{"compound": "CaBe2CS", "space_group": "P3m1", "method": "DFT (PBEsol)", "hole mass (harmonic mean over directions) [m_e]": 0.493}
{"compound": "ordered Zr0.5Ti0.5O2", "space_group": "C2/m", "method": "SevenNet-l3i5 (machine-learned potential)", "formation energy [eV/atom]": -3.15, "lab value": "ZrTiO4 (alloy, Pbcn): formation enthalpy = -2024 kJ/mol (298 K, oxide-melt solution calorimetry)"}
{"compound": "ordered CuIn0.5Al0.5Se2(11-20) surface", "space_group": "P-3m1", "system": "t_film = 9.9 Å", "method": "DFT-LDA", "electron affinity [eV]": 5.07}
{"compound": "H12CrN4Cl2I", "space_group": "C2/m", "method": "DFT (PBEsol)", "lattice constant a [Å]": 9.139, "lattice constant b [Å]": 7.989, "lattice constant c [Å]": 7.703, "lab value": "a = 9.877, b = 8.497, c = 6.047 Å (crystal structure refinement, on the paper's own axes)"}
{"compound": "PtTe", "space_group": "R-3m", "method": "DFT (PBEsol)", "volume [Å³/atom]": 22.5, "lab value": "volume = 22.65 Å³/atom (diffraction)"}
{"compound": "LaSc2RuO6", "space_group": "R3", "system": "Al substituting for Ru, 1 in 4", "method": "SevenNet-0 (machine-learned potential)", "substitution energy [eV]": -5.65}
{"compound": "CdI2", "system": "nanosheet", "method": "r2SCAN+D3(BJ)", "electron affinity [eV]": 3.83}
{"compound": "ZnSiSb2(11-20) surface", "space_group": "R3m", "system": "t_film = 8.5 Å", "method": "DFT (PBEsol)", "remark": "doubtful", "density of states within about 0.2 eV of the Fermi level [states/eV per atom]": 0.142}
{"compound": "In2BAlN4", "space_group": "I-4", "method": "DFT (PBEsol)", "volume [Å³/atom]": 11.1}
{"compound": "Fe", "space_group": "I4/mmm", "system": "neutral H interstitial, 32-atom cell", "method": "DFT (PBE)", "density of states within about 0.4 eV of the Fermi level [states/eV per atom]": 1.253, "spin polarisation near the Fermi level [%]": 1.46, "net spin moment of the cell [μB]": 0.537, "largest spin moment on one atom [μB]": 1.709}
{"compound": "Sn2Si3Ge5", "space_group": "Cm", "method": "DFT (PBE)", "computed gap between filled and empty levels [eV]": 0.090}
{"compound": "ordered InP0.8As0.2(100) surface", "space_group": "Imm2", "system": "t_film = 6.4 Å", "method": "DFT (PBE)", "ionization energy [eV]": 5.15}
{"compound": "anatase-type ZrO2", "method": "SevenNet-0 (machine-learned potential)", "volume [Å³/atom]": 14.9, "lab value": "ZrO2 (P21/c): volume = 11.70 Å³/atom (diffraction)"}
{"compound": "InBiGaAlSb4", "space_group": "I-4", "method": "r2SCAN meta-GGA", "density [g/cm³]": 5.516, "mean distance to the nearest neighbour [Å]": 2.756, "lattice constant a [Å]": 6.416, "lattice constant c [Å]": 13.28, "mean distance from In to its 4 nearest neighbours [Å]": 2.838, "mean distance from Bi to its 4 nearest neighbours [Å]": 3.031}
{"compound": "MgHg2Te3(100) surface", "space_group": "I-4m2", "system": "t_film = 9.2 Å", "method": "PBE+D3(BJ)", "computed band gap [eV]": 1.00}
{"compound": "ordered Ge1.5Sn0.5SiN4", "space_group": "Pm", "method": "PET-OMat-S+D3(BJ) (machine-learned potential)", "remark": "doubtful: the cell and its end members may not have kept one structure", "energy of mixing from Ge3Si3N8 and Ge3Sn3N8 in the P-6 structure [meV/atom]": 57.68}